Compound  Symmetry  Case  lab value  Functional  Remark  Result
orthorhombic Ti16O31  No. 38  -  -  r2SCAN+U  -  magnetic moment 0.00 μB per atom
AlSbSiO5  C2/c  -  -  HSE06+D3  -  E_f -2.43 eV/atom
orthorhombic I titanium(IV) oxide  -  -  band gap = 3.0 eV (brookite), density = 4.14 g/cm³ (brookite, printed as specific gravity)  DFT-HSE06  -  calculated Eg (direct) 3.71 eV; density 4.66 g/cm^3; formation energy with respect to competing phases 88 meV/atom
AlN  Fm-3m  -  AlN (F-43m): highest zone-centre phonon = 646 cm⁻¹ (film, infrared spectroscopic ellipsometry)  DFT-r2SCAN  without LO-TO splitting  highest optical phonon frequency at Γ 466 1/cm
monoclinic SnYKS4  No. 14  -  -  HSEsol  -  mean atomic volume 23.4 A^3/atom
orthorhombic BO (boron monoxide)  No. 58  -  -  DFT-r2SCAN  -  density 2.03 g/cm^3; cohesive energy (E_coh) 6.42 eV/atom
SrCaLuInTe4  P2/m  -  -  DFT-HSE06  -  calculated Eg (direct) 1.69 eV
chalcopyrite zinc germanium diarsenide  -  gap: own, wavelength: 589, thickness: 500  -  r2SCAN with independent particles and r2SCANh's gap, where absorption reaches 1 per μm  -  E(α = 1 μm⁻¹) 1.25 eV
Li2PrGaS4  I-42m  -  -  DFT-HSE06  4f levels left out  calculated VBM–CBM gap 3.03 eV
monoclinic Sr5Ge2N6  No. 12  -  -  DFT-r2SCAN  -  calculated VBM–CBM gap 1.88 eV
Ag2InAlTe4  I-4  temperature: 900, bands: hse06, carriers: electrons, doping: 19  -  strained cells' stresses (r2SCAN)  -  longitudinal (P-wave) modulus fed into AMSET 65 GPa
triclinic SnNH3BrCl  No. 1  -  -  DFT-HSE06  -  calculated Eg (direct) 3.74 eV
cubic Al12Ga12Fe7  No. 200  -  -  DFT-r2SCAN  -  density 5.92 g/cm^3; formation energy with respect to competing phases 59 meV/atom; cohesive energy (E_coh) 3.64 eV/atom
hexagonal MgSc3B8  No. 191  -  -  DFT-r2SCAN  -  E_f -0.72 eV/atom
tetragonal Nb5Si3 (pentaniobium trisilicide)  No. 140  -  -  DFT-r2SCAN  -  bulk elastic modulus 205 GPa
orthorhombic AlCoZnO4  No. 74  -  -  DFT-r2SCAN  -  E_f -2.20 eV/atom